Crystal	Space group	System	Theory	Remark	Result	lab value
SbVSe4	P6_3/mmc	-3.6% isotropic strain within the (0001) plane	PBE+D3(BJ)	-	lattice constant a 3.407 Å; lattice constant c 25.46 Å; density 6.340 g/cm³; mean distance to the nearest neighbour 2.635 Å; shortest distance from V to its first shell of neighbours 2.497 Å; longest distance from V to its first shell of neighbours 2.497 Å	-
SnSi11	P3m1	-1.5% isotropic strain within the (0001) plane	DFT (r2SCAN)	-	lattice constant a 3.832 Å; lattice constant c 19.47 Å; density 2.868 g/cm³; mean distance to the nearest neighbour 2.359 Å; shortest distance from Si to its first shell of neighbours 2.340 Å; longest distance from Si to its first shell of neighbours 2.585 Å	-
Fe3Mn6GeSi2	P-3m1	-	MACE-MPA-0 (machine-learned potential)	without LO-TO splitting	top optical phonon 329 cm-1	-
SiGe3O8	Immm	+1.5% biaxial strain in the (001) plane	HSE06@PBE	-	calculated band gap 3.75 eV	-
indium triiodide	P2_1/c	-	HSE06@PBE	-	calculated band gap 3.03 eV	optical gap 2.71 eV (from a Tauc plot for indirect transitions, at an unstated temperature, by diffuse reflectance, on a powder)
Li2N2S3O3	C2	uniaxial strain ε = -1% along [100]	DFT (r2SCAN)	doubtful	hole mass (harmonic mean over directions) 1.755 m_e	-
sodium yttrium bromide	Fm-3m	-	DFT (r2SCAN)	-	volume 34.5 Å³/atom	-
Y2Ni3SbCl	R3m	-	DFT (LDA)	doubtful: it includes the strain energy of another functional's geometry	energy of formation -0.58 eV/atom	-
h-magnesia	P6_3/mmc	P = 16 GPa	DFT-PBEsol	-	lowest optical phonon at the zone centre (negative if imaginary) 299.7 cm⁻¹	-
Ga6Te3Se2S	-	sheet, +2% biaxial strain in its plane	DFT-PBE	-	energy relative to the unstrained cell 4.983 meV/atom; mean in-plane stress, positive in tension 1.104 N/m	-
Cs4CdNi3F12	R-3m	-	DFT (r2SCAN)	-	lattice constant a 6.204 Å; lattice constant c 29.96 Å; density 5.228 g/cm³; mean distance to the nearest neighbour 2.235 Å	a = 6.21, c = 30 Å (diffraction)
ordered Ba0.5Sr0.5TiO3	P4mm	+1.5% isotropic strain within the (001) plane	DFT-PBEsol	-	strain normal to the (001) plane -1.412 %	-